r²SCAN run on Mg3Ag4Ga in I4/mmm, #139 finished: resistivity × MFP, worst axis = 22.0 ×10⁻¹⁶ Ω m²
r2SCAN+rVV10 run on C14H20O2S in P1, #1 finished: hole mass 7° off [110] = 2.2 m_0, hole effective mass at 23 degrees from the direction perpendicular to the bc plane = 32 m_0
r²SCAN run on La2Ni6GaSi in C2/m, #12 finished: spectral width of the hyperbolic regime = 0.00 eV, mean interband ε″ (800–2500 nm) = 44
r²SCAN run on ordered MgGa0.5Al0.5 in C2/m, #12 finished: intensity reflection coefficient at 450 nm = 82 %, intensity reflection coefficient at 550 nm = 78 %, intensity reflection coefficient at 633 nm = 75 %, intensity reflection coefficient at 650 nm = 75 %
r2SCAN shifted to the HSE06 gap run on Fr2OsBrClF4 in Fmm2, #42 finished: refractive index along the a axis at 589 nm = 1.70, refractive index along the b axis at 589 nm = 1.68, refractive index n in the crystallographic c direction at λ = 589 nm = 1.86
r²SCAN run on CrSn2 in Fddd finished: unscreened plasma energy of the conduction electrons = 2.81 eV, energy of the lowest plasmon mode = 14.77 eV, plasmonic quality factor −ε_1/ε_2 at 633 nm = 0.17, solar absorptance α_s (opaque) = 34 %, visible light transmission (VLT) through a 10 nm film = 15 %, mean interband ε″ (800–2500 nm) = 61
r²SCAN run on Zr3Tc2Au in P4/mmm, #123 finished: lightness in the CIE L*a*b* color space = 77, CIELAB a* (+ red, − green) = 0.00, CIE 1976 b* coordinate = -3, CIELAB chroma C* = 3
r²SCAN run on Na2ZnTiO4 in I-4 finished: electron density-of-states effective mass = 0.66 m_0, effective density of states at the conduction band edge at 300 K = 1.4e+19 cm^-3, spacing of the two lowest CBs = 1.10 eV, effective mass of a hole (m*_h) = 3.7 m_0, hole density-of-states effective mass = 8.0 m_0, effective density of states for holes at T = 300 K = 5.7e+20 cm^-3
r2SCAN+U run on CeBi2O4Te in P4/mmm, #123 finished: magnetic moment = 0.0 μB/atom
r²SCAN run on LiSr4Si4N8F in P4nc, #104 finished: nearest-neighbour Si–N distance = 1.71 Å, nearest-neighbour Li–F distance = 2.05 Å, nearest-neighbour Sr–F distance = 2.55 Å
r2SCAN+rVV10 run on C2H4AgN3S2 in P21/c, #14 finished: E_form = -0.1 eV/atom
r²SCAN run on LaMg3Zn in P21/m finished: Zn quadrupolar coupling magnitude = 6.18 MHz, highest nuclear quadrupole resonance frequency of zinc = 1.68 MHz
r²SCAN run on Sc5Hf5Sn6 in Amm2, #38 finished: largest spin magnetic moment in an atom-centered sphere = 0.16 μB, average spin splitting in the highest 1 eV of occupied states = 0.005 eV, average spin splitting in the lowest 1 eV of unoccupied states = 0.010 eV
r²SCAN run on NbPt8 in I4/mmm, #139 finished: mean interband ε″ (800–2500 nm) = 54
r²SCAN run on Mn6AlGe in Pm-3, #200 finished: average Bader volume of Mn = 13.8 Å³, average Bader volume of Al = 12.6 Å³, average Bader volume of Ge = 18.4 Å³
r2SCAN shifted to the HSE06 gap run on Mg2CdAs2 in P3m1, #156 finished: computed offset of the absorption onset above the band gap = 0.15 eV, direct-transition absorption onset at α = 10 × 10⁴ cm⁻¹ = 2.23 eV, α at 589 nm (direct transitions only) = 5.3 per μm, ideal solar cell efficiency η (thickness L = 0.5 μm, direct absorption) = 26.9 %
r²SCAN run on Sc5Rh2Ga5 in Immm finished: stiffness matrix element C11 = 180 GPa, stiffness matrix element C12 = 54.2 GPa, stiffness matrix element C13 = 86.8 GPa, stiffness matrix element C22 = 188 GPa, stiffness matrix element C23 = 62.9 GPa, stiffness matrix element C33 = 181 GPa
r²SCAN run on AgCrGeS3 in Cmcm, #63 finished: ratio of bulk to shear moduli (K/G) = 2.15, v_l = 4.45 km/s, shear sound velocity = 2.38 km/s, average acoustic velocity = 2.66 km/s, T_Debye = 294 K, κ_L,min = 0.71 W m⁻¹ K⁻¹
r2SCAN+U run on nickel phosphate (Ni3(PO4)2) in Cmce, #64 finished: mean net atomic charge of Ni from Bader analysis = 1.41 e, mean net atomic charge of P from Bader analysis = 3.86 e, mean net atomic charge of O from Bader analysis = -1.49 e
r2SCAN+rVV10 run on C11H8ClN3O in P-1 finished: average Bader volume of C = 9.4 Å³, average Bader volume of H = 5.7 Å³, average Bader volume of O = 16.7 Å³, average Bader volume of N = 14.4 Å³, average Bader volume of Cl = 29.6 Å³
r²SCAN run on BaCu2Ga5 in Immm, #71 finished: stiffness matrix element C44 = 37.4 GPa, stiffness matrix element C55 = 28.9 GPa, stiffness matrix element C66 = 55.7 GPa
r²SCAN run on EuGaGe in P63/mmc, #194 finished: g(E_F) = 0.53 per eV per atom
r²SCAN run on BeS in R3m finished: incompressibility = 98 GPa [measured: BeS (F-43m): bulk modulus = 105 GPa]
r2SCAN shifted to the HSE06 gap run on K5Li2EuF10 in Pnma, #62 finished: direct-transition absorption onset at α = 1 × 10⁴ cm⁻¹ = 6.22 eV, computed offset of the absorption onset above the band gap = 1.12 eV, direct-transition absorption onset at α = 10 × 10⁴ cm⁻¹ = 11.33 eV, α at 589 nm (direct transitions only) = 0.00 per μm, ideal solar cell efficiency η (thickness L = 0.5 μm, direct absorption) = 0.0 %